{"compound": "Fe3Co4Ni16B6", "space_group": "F-43m, No. 216", "method": "r2SCAN", "shear modulus μ [GPa]": 105, "Young's modulus of elasticity [GPa]": 274}
{"compound": "BaTmCuS3", "space_group": "Pnma", "method": "r2SCAN", "shear modulus μ [GPa]": 29, "Young's modulus of elasticity [GPa]": 74}
{"compound": "Tl3CdCl5", "space_group": "C2/m, No. 12", "method": "r2SCAN+rVV10", "shear modulus μ [GPa]": 8, "Young's modulus of elasticity [GPa]": 23}
{"compound": "Nb2Al2C", "space_group": "P63/mmc", "method": "r2SCAN", "shear modulus μ [GPa]": 63.6, "Young's modulus of elasticity [GPa]": 167}
{"compound": "Ni3Ge2", "space_group": "P-6m2, No. 187", "method": "r2SCAN", "shear modulus μ [GPa]": 63, "Young's modulus of elasticity [GPa]": 169}
{"compound": "CuAl4P7", "space_group": "I4_1/a, No. 88", "method": "r2SCAN+rVV10", "shear modulus μ [GPa]": 42, "Young's modulus of elasticity [GPa]": 110}
{"compound": "LiVF6", "space_group": "R3, No. 146", "method": "r2SCAN+U+rVV10", "shear modulus μ [GPa]": 10, "Young's modulus of elasticity [GPa]": 25}
{"compound": "Sc2HfNi4Ge2Si2", "space_group": "Immm, No. 71", "method": "r2SCAN", "shear modulus μ [GPa]": 101, "Young's modulus of elasticity [GPa]": 250}
{"compound": "Hf2Ge2PS", "space_group": "P4/nmm, No. 129", "method": "r2SCAN", "shear modulus μ [GPa]": 82, "Young's modulus of elasticity [GPa]": 204}
{"compound": "Na2Er2Hg3", "space_group": "I4/mmm, No. 139", "method": "r2SCAN+rVV10", "shear modulus μ [GPa]": 15, "Young's modulus of elasticity [GPa]": 37}
{"compound": "In31Bi29O", "space_group": "Cm, No. 8", "method": "r2SCAN+rVV10", "shear modulus μ [GPa]": 13, "Young's modulus of elasticity [GPa]": 35}
{"compound": "Ni2ZnSn2", "space_group": "P-3m1, No. 164", "method": "r2SCAN", "shear modulus μ [GPa]": 54, "Young's modulus of elasticity [GPa]": 140}
{"compound": "MgTaF7", "space_group": "Imma", "method": "r2SCAN+rVV10", "shear modulus μ [GPa]": 19, "Young's modulus of elasticity [GPa]": 45}
{"compound": "CuAlO(AsO4)", "space_group": "P2_1/m, No. 11", "method": "r2SCAN+U+rVV10", "shear modulus μ [GPa]": 32, "Young's modulus of elasticity [GPa]": 79}
{"compound": "Sr6La6RhPd24Zn8", "space_group": "Pm-3m, No. 221", "method": "r2SCAN", "shear modulus μ [GPa]": 35, "Young's modulus of elasticity [GPa]": 93}
{"compound": "Sr3SnSeS3", "space_group": "Pm-3m, No. 221", "method": "r2SCAN", "shear modulus μ [GPa]": 31, "Young's modulus of elasticity [GPa]": 78}
{"compound": "BaTaO3", "space_group": "P6_3/mmc, No. 194", "method": "r2SCAN", "shear modulus μ [GPa]": 75, "Young's modulus of elasticity [GPa]": 196}
{"compound": "Na6BaHf2Ti6O20", "space_group": "R-3, No. 148", "method": "r2SCAN+U", "shear modulus μ [GPa]": 34, "Young's modulus of elasticity [GPa]": 89}
{"compound": "Bi2NiO6", "space_group": "P321, No. 150", "method": "r2SCAN+U", "shear modulus μ [GPa]": 68, "Young's modulus of elasticity [GPa]": 178}
{"compound": "CaPbMgI6", "space_group": "P312", "method": "r2SCAN+rVV10", "shear modulus μ [GPa]": 8, "Young's modulus of elasticity [GPa]": 20}
{"compound": "WReAl2B2", "space_group": "Amm2, No. 38", "method": "r2SCAN", "shear modulus μ [GPa]": 140, "Young's modulus of elasticity [GPa]": 354}
{"compound": "Nd2Si2O7", "space_group": "P4_12_12, No. 92", "method": "r2SCAN", "shear modulus μ [GPa]": 50, "Young's modulus of elasticity [GPa]": 133, "measured": "Nd2Si2O7 (type A, P41): Young's modulus 153 GPa (ceramic, 300 K, nanoindentation)"}
{"compound": "L10 PtZn", "method": "r2SCAN", "shear modulus μ [GPa]": 72, "Young's modulus of elasticity [GPa]": 192}
{"compound": "Dy5Mo(BO3)6", "space_group": "P-3, No. 147", "method": "r2SCAN", "shear modulus μ [GPa]": 61, "Young's modulus of elasticity [GPa]": 161}